Calculated properties

Within r²SCAN, V2Ca3O8 [C2/m, monoclinic] is found to have a largest atomic spin magnetic moment of 0.000 Bohr magnetons.

cubic perovskite RuBaO3 [Pm-3m, cubic] was studied in HSE (remark: doubtful), where its largest atomic spin magnetic moment equals 1.107 Bohr magnetons.

Within GGA-PBEsol, Cr4InAuSe8 [F-43m, cubic] is found to have a largest atomic spin magnetic moment of 2.759 Bohr magnetons.

Pt7Gd4Si2 [Pbam, orthorhombic] was studied in PBE+U, where its largest atomic spin magnetic moment equals 6.900 Bohr magnetons.

MnLiPO4 [I-4, tetragonal] was studied in PBE+U, where its largest atomic spin magnetic moment equals 4.056 Bohr magnetons. Experimentally, MnLiPO4 (Pnma) has an ordered moment of 4.29 μB (for Mn).

MnCrFeO4 [Imma] was studied in PBE+U, where its largest atomic spin magnetic moment equals 4.520 Bohr magnetons.

Within GGA-PBE, InCo2Zr2 [P4/mbm, tetragonal] is found to have a largest atomic spin magnetic moment of 0.000 Bohr magnetons.

NdMg4Ca [R3m, rhombohedral] was studied in GGA-PBEsol, where its largest atomic spin magnetic moment equals 3.303 Bohr magnetons.

VTi3O8 [C2/m, monoclinic] was studied in PW91, where its largest atomic spin magnetic moment equals 0.764 Bohr magnetons.

Within HSEsol, MnSr2O3Cl [P4/nmm, tetragonal] (FM) is found to have a largest atomic spin magnetic moment of 3.607 Bohr magnetons.

Within r²SCAN, Mn2TiNaF10 [Fdd2, orthorhombic] is found to have a largest atomic spin magnetic moment of 4.200 Bohr magnetons.

CrAuS2 [R-3m, rhombohedral] was studied in PW91, where its largest atomic spin magnetic moment equals 2.741 Bohr magnetons.

MnS [R-3m] was studied in MS2, where its largest atomic spin magnetic moment equals 4.287 Bohr magnetons. Measurements on MnS (α, Fm-3m) find an ordered moment of 5 μB (for Mn, 4.2 K).

MnAgRb3O4 [C2/c, monoclinic] was studied in r²SCAN, where its largest atomic spin magnetic moment equals 3.610 Bohr magnetons.

Within r²SCAN, HgCoMn6O12 [R-3, rhombohedral] is found to have a largest atomic spin magnetic moment of 3.820 Bohr magnetons.

FeNaAsO4 [R-3, rhombohedral] was studied in PBE+U, where its largest atomic spin magnetic moment equals 3.790 Bohr magnetons.